Calculated properties

Task: estimate the LDA result for delafossite ScCuO2 (space group R-3m).
Answer: single-crystal elastic constant C33 429.0 GPa, single-crystal elastic constant C44 18.14 GPa, Poisson's ratio (Voigt–Reuss–Hill average) 0.367, longitudinal sound velocity vl (polycrystalline) 6.863 km s⁻¹, transverse wave speed cT in a polycrystalline solid 3.148 km s⁻¹ and Debye temperature from elastic constants 458.4 K

Task: estimate the PBEsol result for spinel ZnGa2O4 (space group Fd-3m).
Answer: D_calc 6.129 g/cm^3, average nearest-neighbor distance 1.980 Å, a-axis lattice constant 8.352 Å and mean distance between the gallium site and the 6 closest atoms 1.997 Å
Measurements on it find a density of 6.1544 g/cm³ and a = 8.334 Å (cubic normal spinel).